Task: estimate the DFT (LDA) result for TiAl [P2/m, monoclinic].
Answer: density of states within about 0.2 eV of the Fermi level 0.723 states/eV per atom

Task: estimate the DFT-r2SCAN result for fluorite-type PtGa2 (strained +2.25% in shear between [110] and [001]).
Answer: density of states within about 0.2 eV of the Fermi level 0.358 states/eV per atom, mean Fermi velocity 11.17 10⁵ m/s, Drude plasma energy (mean over directions) 8.475 eV, resistivity times mean free path, ρλ (mean over directions) 8.149 10⁻¹⁶ Ω m², energy relative to the unstrained cell 1.024 meV/atom and shear stress 0.729 GPa

Task: estimate the DFT-PBEsol result for Ag (under 9 GPa pressure).
Answer: density of states within about 0.2 eV of the Fermi level 0.253 states/eV per atom, mean Fermi velocity 14.42 10⁵ m/s, shear modulus (Hill average) 47.63 GPa, Young's modulus (Hill average) 130.7 GPa, elastic constant C11 202.6 GPa and elastic constant C12 153.8 GPa
Experiment gives Ag (Fm-3m) a Young's modulus of 82.7 GPa (293 K, isotropic aggregate). Experiment gives Ag (Fm-3m) at ambient pressure a C11 of 123 GPa. Experiment gives Ag (fcc, Fm-3m) at ambient pressure a shear modulus of 30.3 GPa and a C12 of 89.7 GPa (single crystal, 298 K).

Task: estimate the DFT (LDA) result for GeO2 [Fm-3m] (remark: doubtful).
Answer: density of states within about 0.2 eV of the Fermi level 0.019 states/eV per atom

Task: estimate the DFT-PBE result for B2 YZn [Pm-3m, cubic] (-2% (001) biaxial strain).
Answer: density of states within about 0.2 eV of the Fermi level 1.121 states/eV per atom, mean Fermi velocity 2.856 10⁵ m/s, energy relative to the unstrained cell 5.293 meV/atom and mean in-plane stress, positive in tension -1.907 GPa

Q: What does vdW-DF-C09 give for CdAg2S2 [P-3m1] (remark: doubtful)?
A: The density of states within about 0.2 eV of the Fermi level is 0.029 states/eV per atom.

Q: What does DFT-PBEsol give for ordered Hf0.5Zr0.5C [R-3m, rhombohedral]?
A: The density of states within about 0.2 eV of the Fermi level is 0.149 states/eV per atom, the Drude plasma energy (mean over directions) is 3.314 eV, the Drude plasma energy (in the basal plane) is 3.308 eV, the Drude plasma energy (along c) is 3.326 eV, the resistivity times mean free path, ρλ (mean over directions) is 30.34 10⁻¹⁶ Ω m² and the resistivity times mean free path, ρλ (in the basal plane) is 30.45 10⁻¹⁶ Ω m².

Q: What does DFT-PBEsol give for NiCuAl3 [P3m1, trigonal]?
A: The density of states within about 0.2 eV of the Fermi level is 0.198 states/eV per atom, the shear modulus (Hill average) is 87.68 GPa, the Young's modulus (Hill average) is 214.8 GPa, the elastic constant C11 is 238.2 GPa, the elastic constant C12 is 81.60 GPa and the elastic constant C13 is 59.50 GPa.

Task: estimate the DFT-PBEsol result for AlB2-type ZrB2 (under 7.5 GPa pressure).
Answer: density of states within about 0.2 eV of the Fermi level 0.100 states/eV per atom, shear modulus (Hill average) 260.2 GPa, Young's modulus (Hill average) 595.8 GPa, elastic constant C11 634.3 GPa, elastic constant C12 71.33 GPa and elastic constant C13 152.9 GPa
In the lab, ZrB2 (P6/mmm) at ambient pressure shows a shear modulus of 220 GPa (ceramic, >95% dense), a Young's modulus of 503 GPa (297 K) and a C11 of 567.8 GPa (single crystal, 300 K). In the lab, ZrB2 (hexagonal, P6/mmm) at ambient pressure shows a C12 of 57 GPa and a C13 of 121 GPa.

Q: What does DFT-PBEsol give for YPt5 [P6/mmm, hexagonal]?
A: The density of states within about 0.2 eV of the Fermi level is 0.685 states/eV per atom, the Drude plasma energy (mean over directions) is 5.301 eV, the Drude plasma energy (in the basal plane) is 4.650 eV, the Drude plasma energy (along c) is 6.409 eV, the resistivity times mean free path, ρλ (mean over directions) is 9.588 10⁻¹⁶ Ω m² and the resistivity times mean free path, ρλ (in the basal plane) is 12.47 10⁻¹⁶ Ω m².

Q: What does DFT-r2SCAN give for delta-WC?
A: The density of states within about 0.2 eV of the Fermi level is 0.129 states/eV per atom, the Drude plasma energy (mean over directions) is 3.116 eV, the Drude plasma energy (in the basal plane) is 3.140 eV, the Drude plasma energy (along c) is 3.069 eV, the resistivity times mean free path, ρλ (mean over directions) is 28.39 10⁻¹⁶ Ω m² and the resistivity times mean free path, ρλ (in the basal plane) is 26.86 10⁻¹⁶ Ω m².

Q: What does SCAN give for Ta3Al [P63/mmc]?
A: The density of states within about 0.2 eV of the Fermi level is 1.242 states/eV per atom.

Task: estimate the DFT-r2SCAN result for hcp Hf [P63/mmc] (+4.5% shear strain between [1-100] and [11-20]).
Answer: density of states within about 0.2 eV of the Fermi level 0.713 states/eV per atom, Drude plasma energy (mean over directions) 4.260 eV, resistivity times mean free path, ρλ (mean over directions) 13.90 10⁻¹⁶ Ω m², energy relative to the unstrained cell 8.857 meV/atom and shear stress 2.763 GPa

Q: What does WC give for L21 YCu2In?
A: The density of states within about 0.2 eV of the Fermi level is 0.344 states/eV per atom and the mean Fermi velocity is 6.774 10⁵ m/s.

Q: What does DFT-PBEsol give for LaAs [Fm-3m] (on the lattice of LaP) (remark: doubtful)?
A: The density of states within about 0.2 eV of the Fermi level is 0.129 states/eV per atom.

Q: What does WC give for WSiC2 [P3m1, trigonal]?
A: The density of states within about 0.2 eV of the Fermi level is 0.265 states/eV per atom and the mean Fermi velocity is 4.617 10⁵ m/s.